First-principles data

When Te$_2$Se (P6$_3$mc) (at 6 GPa) is calculated with HISS, the calculated energy gap is 0.44 eV. We ran HSE06+BSE on Mg2Zn3O5 (I-4m2) (-2% biaxial strain in the (001) plane) and found that its exciton binding energy (lowest direct state) is 0.485 eV, its lowest optically allowed excitonic transition energy is 2.616 eV and its index of refraction at 589 nm (excitons included) is 2.055. When YNi$_2$GeSb (I4mm) is calculated with PBEsol (remark: without LO-TO splitting), the maximum zone-center phonon frequency (no LO-TO splitting) is 275 1/cm. We ran optB88-vdW on NaAlSe$_2$ (I4/mcm) and found that its atomic volume is 23.4 Å³/atom. In the lab, NaAlSe2 (C2/c) shows a volume of 24.88 Å³/atom (diffraction). When Ti$_2$MoNi (Cmmm) is calculated with HISS, the atomic volume is 14.5 Å³/atom. We ran PBEsol on NiAg$_2$Sn$_2$ (P$\bar{6}$m2) (on the lattice of NiCu2Sn2) and found that its lowest ω$_{opt}$(Γ) (< 0 if imaginary) is 96.29 1/cm. When FePd$_5$ (P$\bar{6}$2m) is calculated with WC, the magnetization M is 0.81 Bohr magnetons per atom. When CaAuF$_5$ (P$\bar{1}$) is calculated with r2SCAN (remark: doubtful), the directional harmonic mean hole mass ⟨1/m$_h$*⟩⁻¹ is 4.005 m0. We ran PBEsol on SrInClBr$_2$ (P2$_1$/m) (+2.4% biaxial strain in the (001) plane) and found that its atomic volume is 33.0 Å³/atom. When Ta$_5$Si (R$\bar{3}$m) is calculated with r2SCAN, the density of states within about 0.2 eV of the Fermi energy is 0.739 states/eV per atom. We ran optB86b-vdW on InGaSSe2 (Cc) (remark: doubtful: it includes the strain energy of another functional's geometry) and found that its alloy formation enthalpy from the I41md parent compounds In$_2$SSe$_2$ and Ga$_2$SSe$_2$ is -2.868 meV per atom. When SrIn$_2$Ag$_3$ (P6/mmm) is calculated with MACE-MPA-0 (machine-learned potential), the formation energy is -0.24 eV per atom. When LaTaNbRu$_3$ (I4/mmm) is calculated with HSE03 (remark: doubtful: the cell and its end members may not have kept one structure), the alloy formation enthalpy from the P4/mmm parent compounds LaNb$_2$Ru$_3$ and LaTa$_2$Ru$_3$ is 0.265 meV per atom. We ran PBEsol on Ir$_4$GeSi (P4/mmm) and found that its c$_{33}$ is 406.5 GPa, its c$_{44}$ is 36.19 GPa, its ν$_H$ is 0.395, its longitudinal wave speed c$_L$ in a polycrystal is 4.620 km s⁻¹, its speed of sound (shear waves, polycrystal) is 1.923 km s⁻¹ and its elastic Debye temperature θ$_D$ is 262.1 K. When EuCa2Zn2 (Cmmm) is calculated with MACE-MPA-0 (machine-learned potential), the lowest ω$_{opt}$(Γ) (< 0 if imaginary) is 57.61 1/cm. When Cu2GaBS4 (I-4) is calculated with PBEsol, the lowest ω$_{opt}$(Γ) (< 0 if imaginary) is 88.62 1/cm, the average high-frequency dielectric constant is 8.589, the average lattice thermal conductivity at 300 K is 8.172 W m⁻¹ K⁻¹, the κ$_L$ perpendicular to c at 300 K is 7.984 W m⁻¹ K⁻¹, the lattice thermal conductivity parallel to c (300 K) is 8.548 W m⁻¹ K⁻¹ and the κ$_l$,avg (300 K, no isotope scattering) is 8.261 W m⁻¹ K⁻¹.